Computed values

We ran mBEEF on a neutral Se vacancy (next to 3 In and 3 Sb) in a sheet of InSbSe3 (20-atom cell) and found that its ionisation energy is 5.48 eV. When Li on the Cu site in gamma-TiCu (Li doping level: 12.5%) is calculated with DFT-HSE06, the DOS within ~0.4 eV of EF is 0.444 states/eV per atom. When PtSe2 (platinum diselenide) (space group Pa-3, No. 205) is calculated with DFT-PBEsol, the DOS within ~0.4 eV of EF is 0.590 states/eV per atom, the Hill shear modulus is 38.08 GPa, the E_Hill is 104.1 GPa, the C11 is 180.7 GPa, the C12 is 104.1 GPa and the C44 is 37.95 GPa. We ran r2SCAN+D3(BJ) on a neutral interstitial H atom in KNa2Ag3P2 (space group R-3m, No. 166) (vs. pure elements, 32 atoms/cell) (remark: doubtful: it includes the strain energy of another functional's geometry) and found that its defect formation enthalpy ΔHf is 0.96 eV. We ran DFT-r2SCAN on a (110) slab of Y3Au2Ga (space group P4/mmm, No. 123) (film thickness 5.0 Å) and found that its surface energy σ is 1.11 J/m^2. When AlGaTe5 (space group I-4) is calculated with DFT (LDA), the orientationally averaged effective hole mass (harmonic average) is 0.316 m₀, the Hill shear modulus is 22.11 GPa, the E_Hill is 52.11 GPa, the frequency of the highest optical mode at Γ in the computed cell is 321.4 1/cm, the mixing energy relative to Ga2Te5 and Al2Te5 in the I4/m structure is 0.920 meV/atom and the Poisson's ratio νH in the Hill approximation is 0.178. When a (010) slab of Rh2O3(II)-type gallium(III) oxide (film thickness 5.0 Å) is calculated with TM, the ionisation energy is 6.52 eV. We ran r2SCAN+SOC on a (010) slab of Hf2NbWC4 (space group C2/m, No. 12) (film thickness 4.7 Å) and found that its workfunction is 3.84 eV. We ran r2SCAN+SOC on a (10-10) slab of BaCu2Si (space group P63/mmc, No. 194) (film thickness 10.7 Å) and found that its calculated bandgap energy is 0.00 eV. When Hf8C3As2N3 (space group P-3m1, No. 164) is calculated with rSCAN, the DOS within ~0.4 eV of EF is 0.233 states/eV per atom. We ran mBEEF on S substituting for O in Ba2ZrSnO6 (space group I4/mmm) (1 in 18) and found that its calculated width of the largest electronic gap close to EF is 3.831 eV and its calculated HOMO-LUMO gap is 3.831 eV. In the lab, undoped BaZr0.5Sn0.5O3 (alloy, Pm-3m) shows a band gap of 4.2 eV (UV-vis diffuse reflectance at room temperature). We ran BLYP on PbBiPO5 (space group P-1, No. 2) (remark: doubtful: it includes the strain energy of another functional's geometry) and found that its enthalpy of formation is -1.64 eV atom⁻¹. We ran AM05 on Co2Pd7Ni5 (space group P3m1, No. 156) and found that its DOS within ~0.4 eV of EF is 1.450 states/eV per atom, its spin polarization ratio near the Fermi energy is -59.93 % and its largest single-site spin moment (m_max) is 1.964 μ_B. We ran DFT-r2SCAN on YCuMo2O8 (space group P-1, No. 2) and found that its orientationally averaged effective hole mass (harmonic average) is 2.235 m₀ and its median of the energy distribution of optical transitions is 5.000 eV. When a (110) thin film of Y3Au2Zn (thickness t ≈ 13 Å) is calculated with DFT-PBEsol, the a-axis length is 5.007 Å, the b-axis length is 10.60 Å, the average nearest-neighbor distance is 2.976 Å and the thickness between the outermost atoms is 10.09 Å. We ran DFT-HSE06 on Hg3S2F2 (space group I213, No. 199) and found that its calculated width of the largest electronic gap close to EF is 3.173 eV and its calculated HOMO-LUMO gap is 3.173 eV. We ran DFT-PBEsol on a neutral O vacancy (next to 2 Ge and 1 Sn) in HfSnGe2O8 (space group C2/m) (36-atom cell) and found that its calculated width of the largest electronic gap close to EF is 1.947 eV and its calculated HOMO-LUMO gap is 1.947 eV. We ran DFT-r2SCAN on As on the O site (site 1 of 3) in brownmillerite-type dicalcium aluminate (As doping level: 5%) and found that its calculated width of the largest electronic gap close to EF is 2.626 eV and its calculated HOMO-LUMO gap is 0.888 eV. We ran r2SCAN+D3(BJ) on a freestanding sheet of DySBr (space group Pmmn, No. 59) (2 layers thick) (remark: doubtful) and found that its energy of cleavage is 0.23 J/m^2. We ran TASK on a freestanding sheet of ZrSnSe4 (space group P21/m, No. 11) (1-layer slab) and found that its electron band mass is 0.66 m₀. We ran rVV10 on BiBr (bismuth monobromide) (space group P-1, No. 2) and found that its calculated HOMO-LUMO gap is 0.192 eV. We ran DFT-r2SCAN on a (111) film of Cu2P (about 12 Å thick, with Ir for the outermost Cu) and found that its workfunction is 5.17 eV. We ran DFT-HSE06 on YSc2Ni3 (space group P4/mmm, No. 123) and found that its DOS within ~0.2 eV of EF is 0.541 states/eV per atom. We ran optPBE-vdW on Hf4SeSTe6 (space group P3m1, No. 156) and found that its volume per atom is 30.5 Å³/atom. We ran DFT-PBEsol on PdFeOTe (space group P4/nmm, No. 129) and found that its C13 is 28.83 GPa, its C33 is 160.2 GPa, its C44 is 10.73 GPa, its largest single-site spin moment (m_max) is 2.767 μ_B and its Poisson's ratio νH in the Hill approximation is 0.359. We ran DFT-PBEsol on a neutral Rh interstitial in Lu4Rh7Ge6 (space group Im-3m) (34-atom cell) and found that its DOS within ~0.4 eV of EF is 0.430 states/eV per atom. When Ba2SrCaTi4O12 (space group I4mm) is calculated with WC (remark: doubtful: it includes the strain energy of another functional's geometry), the enthalpy of formation is -3.19 eV atom⁻¹. We ran DFT-r2SCAN on Cd on the Mg site in Mg2Y3Al (space group P-3m1, No. 164) (1/12 substitution) and found that its a-axis length is 5.270 Å, its lattice parameter c is 6.467 Å, its ⟨d⟩ from the doped site to its 14 NNs is 3.449 Å and its relative change in mean atomic volume is -0.293 %. When Zr5NbB3C2 (space group C2/m) is calculated with HSE03, the DOS within ~0.4 eV of EF is 0.300 states/eV per atom and the mixing energy relative to Zr5NbC5 and Zr5NbB5 in the C2/m structure is -38.30 meV/atom. When MoWP2O8F2 (space group P-1) is calculated with PET-OMat-S (machine-learned potential), the bulk elastic modulus is 54 GPa. When a (010) slab of Pb4SnS5 (space group C2/m, No. 12) (film thickness 4.1 Å) is calculated with DFT-r2SCAN, the electron affinity is 3.03 eV. When Pb substituting for Sn in Ti6PtSn2 (space group P-62m) (1 in 6) is calculated with DFT-PBEsol, the DOS within ~0.4 eV of EF is 1.067 states/eV per atom.